First-principles data

Crystal; Symmetry; Case; Theory; Remark; Result; measured
cubic AsB; -; under uniaxial strain of -1% in the [001] direction; evGW0@r2SCAN; -; calculated bandgap energy 1.82 eV; unstrained AsB (zincblende, F-43m): band gap 1.83 eV (single crystal, UV-Vis transmission)
GeMn2; P6_3/mmc, #194; applied [0001]–[11-20] shear of +3%; HISS; doubtful; "ΔE vs. the undeformed cell 1.161 meV/atom; τ 0.684 GPa"; -